First-principles data

* Ba₃Nb₂O₈ [No. 15]: HSE06 hybrid DFT total magnetic moment per atom 0.00 μ_B/atom
* Fe₂VO₅ [No. 15], transition: Néel: r2SCAN+U fit to orders Néel temperature in the mean-field approximation from a fit to the energies of magnetic configurations 423 K, Curie-Weiss temperature from energy mapping -178 K, spin-wave bandwidth (total-energy mapping method) 61 meV, magnon velocity from energy mapping 14.9 km/s
* PdCuSn [No. 194], compare: mixture: DFT-LDA LDA equilibrium volume 15.51 Å^3/atom, E_f (LDA) -0.207 eV atom⁻¹
* KAu [No. 216]: GGA-PBE formation energy -0.14 eV atom⁻¹
* CsAgHfTe₃ [No. 11]: r2SCAN+rVV10 crystal density 6.59 g/cm3, cohesive energy per atom 3.96 eV atom⁻¹
* BaBe₂B₂O₆ [No. 137]: r2SCAN meta-GGA formation energy -2.83 eV atom⁻¹
* ThMn₂Si₂ [No. 139]: r2SCAN meta-GGA cell volume per atom 17.6 Å^3/atom [experiment: volume 16.70 Å³/atom (diffraction)]
* Rb₄NaYO₄ [No. 18]: r2SCAN meta-GGA total magnetic moment per atom 0.00 μ_B/atom
* Sr4AsS2 [Cmmm]: r2SCAN+rVV10 crystal density 3.53 g/cm3, ΔE vs. competing phases 92 meV/atom, cohesive energy per atom 4.24 eV atom⁻¹
* LiV₂Ru₄As [No. 123]: r2SCAN meta-GGA total magnetic moment per atom 0.00 μ_B/atom
* LiMnCoGe [No. 216]: r2SCAN meta-GGA cell volume per atom 11.9 Å^3/atom
* GeNb₂Te₄ [No. 14]: r2SCAN meta-GGA cell volume per atom 28.0 Å^3/atom